Computed values

ZrGeTe4 in Cmc21 by PET-MAD-S 1.6+D3(BJ) (machine-learned potential) -> mean atomic volume 29.6 A^3/atom [experiment: volume 29.04 Å³/atom (150 K, diffraction)]
defect stannite Ga2ZnS4, (101) face, slab thickness = 4.7 Å by HSE06@PBE -> CBM depth below vacuum 3.76 eV
rock-salt ZrC in Fm-3m, (110) surface, 8.3 Å film by PET-MAD-S 1.6 (machine-learned potential) -> E_surf 3.51 J/m² [experiment: ZrC (Fm-3m): mean surface energy 0.9 J/m²]
orthorhombic MoCrMg2O8 in Amm2 by GGA-PBEsol -> theoretical density 3.570 g/cc, average distance from each atom to its closest neighbor 1.757 Å, cell parameter a 6.349 Å, unit-cell edge length b 5.623 Å, unit-cell edge length c 8.457 Å, mean nearest-neighbour (NN) distance of chromium for a coordination number of 4 1.653 Å
monoclinic Ga2In4Se3S3 in Cm by PET-OMat-S+D3(BJ) (machine-learned potential) -> bulk elastic modulus 27 GPa
hexagonal TaSe2 in P63/mmc by r²SCAN -> average DOS within approximately ±0.2 eV of the Fermi level 0.774 states/eV per atom
hexagonal GaInSeTe in P-6m2, Ga-site Sn (Sn_Ga), -0.5% biaxial strain in the (0001) plane (indexed on the ordered cell), 1 in 8 by PBE0 -> calculated energy gap between occupied and unoccupied states 0.000 eV
Al4As3F3 in Cm by GGA-PBE -> shortest interatomic contact 1.740 Å
orthorhombic FeCo in Cmme by GGA-PBEsol -> average DOS within approximately ±0.2 eV of the Fermi level 1.127 states/eV per atom, average Fermi velocity 2.704 10⁵ m/s, DOS spin polarization near EF -57.50 %, maximum local spin moment 2.419 μB [experiment: FeCo (ordered CsCl type, Pm-3m): ordered moment 3.05 μB (for Fe, approximate)]
Fe5Co3 in Im-3m, Ni substituting for Co, 1 in 12 by GGA-PBEsol -> substitution energy E_sub 0.32 eV
hessite (Ag2Te), (010) face, slab thickness = 6.6 Å by GGA-PBEsol -> calculated energy band gap 0.48 eV [experiment: bulk Ag2Te (P21/c): band gap 0.06 eV (bulk)]
B1 KI, (001) face, slab thickness = 7.0 Å by LDA (remark: doubtful: it includes the strain energy of another functional's geometry) -> E_surf 0.14 J/m² [experiment: surface energy 0.139 J/m² ((001) face, extrapolated to 0 K, cleavage or contact angle)]
rock-salt TiN in Fm-3m, (001) surface, 10.5 Å film by SevenNet-l3i5 (machine-learned potential) -> E_surf 1.68 J/m²
rhombohedral Zr2CSe in R-3m by PET-MAD-S 1.6 (machine-learned potential) -> E_f -1.37 eV atom⁻¹
cubic MnS in Fm-3m by GGA-PBEsol -> average DOS within approximately ±0.4 eV of the Fermi level 0.715 states/eV per atom, DOS spin polarization near EF -26.10 %, maximum local spin moment 3.276 μB [experiment: MnS (α, Fm-3m): ordered moment 5 μB (for Mn, 4.2 K)]
Heusler AlMn2V in Fm-3m, (110) face, slab thickness = 8.2 Å by LDA (remark: doubtful) -> net spin moment 0.71 μB per atom